r2SCAN gives ScGaO3 (P6_3/mmc) (remark: without LO-TO splitting) a highest-frequency Γ mode without LO–TO splitting of 692 cm^-1.

r²SCAN, from the optical spectrum predicts that Ca2MgIn3 (P4/mmm) has a Drude plasma frequency of 6.14 eV.

r2SCAN predicts that LiAsTe2 (Cc) has a r2SCAN-calculated ε_inf of 18.98.

r2SCAN gives Li2Ga3SbO8 (R-3m) a cell volume per atom of 10.5 Å3/atom.

r²SCAN+D4 predicts that AgRh(CO3)2 (P-3c1) has a cell volume per atom of 11.4 Å3/atom.

r2SCAN gives Lu2NiPd (P4/mmm) a decomposition energy (negative if stable) of 23 meV per atom and an electronic density of states at the Fermi level N(E_F) of 0.56 per eV per atom.

r2SCAN gives ScTi3As2 (I4mm) a solar absorptance of a flat surface of 46 %, a localized surface plasmon resonance quality factor −ε_1/ε_2 at 633 nm of 0.00, a R(633 nm) of 50 %, a visible light transmittance of a film 10 nm thick of 30 %, a reflectance contrast between polarisations at 633 nm of 5 points and a second-largest principal plasma energy ħω_p as a fraction of the largest of 1.

r²SCAN+rVV10 predicts that Na2MgHgP (P4/nmm) has a minimum ħω_p over polarizations of 0.68 eV, a solar absorptance of a flat surface of 54 %, a localized surface plasmon resonance quality factor −ε_1/ε_2 at 633 nm of 0.00 and a R(633 nm) of 30 %.

isotropic Eliashberg theory in r²SCAN predicts that Nb2CSe2 (P-3m1) has a superconducting transition temperature from isotropic Eliashberg theory of 0.3 K.

HSE06 predicts that RbBeF3 (Pm-3m) has a net spin moment of 0.00 μB/atom.

r2SCAN predicts that ZrNbGe2Sb2 (P4mm) has a ρ(300 K) of 29.6 micro-ohm cm.

As measured, PbI2 (P3m1) has a volume of 41.84 Å³/atom (diffraction). vdW-DF3-opt2 gives 6H-PbI2 (P3m1) a cell volume per atom of 41.9 Å3/atom.

r²SCAN+rVV10 predicts that BaCuS2 (P4/nmm) has a cell volume per atom of 22.3 Å3/atom.

isotropic Eliashberg theory in PBEsol predicts that La2Au (Cmc2_1) has a superconducting transition temperature from isotropic Eliashberg theory of 1.5 K.

r²SCAN+rVV10 predicts that Ac3GaBr3 (Pm-3m) has a cell volume per atom of 36.4 Å3/atom.

an independent-particle absorption spectrum (r²SCAN, shifted to HSE06's gap) gives NbOCl2 (Pmn2_1) (gap: HSE06, wavelength: 589, thickness: 500) a theoretical energy of the absorption threshold above the fundamental gap of 0.18 eV, a refractive index at 589 nm of 2.39 and a Δn at 589 nm of 0.752.

r2SCAN gives PbCu2Sn3S8 (R-3m) a net spin moment of 0.00 μB/atom.

PBEsol predicts that ZrTiGa (P63/mmc) has a cell volume per atom of 17.7 Å3/atom.

r2SCAN predicts that Th5ScSi4 (P4/m) has a cell volume per atom of 24.9 Å3/atom.

r²SCAN+D4 predicts that defect chalcopyrite CdAl2S4 (I-4) has a formation energy of -1.16 eV per atom.

r2SCAN predicts that KLiZnTe2 (I-4m2) has a r2SCAN-calculated ε_inf of 5.48.

r²SCAN+rVV10, averaged at 300 K gives Ca2NI (R-3m) an average effective mass of holes of 3.518 m_e.

r2SCAN predicts that CaSn (P4/mmm) has a shear modulus G of 28 GPa and a modulus of elasticity of 69 GPa.

r2SCAN gives Ni2PdAgN (P4/mmm) a formation energy of 0.06 eV per atom.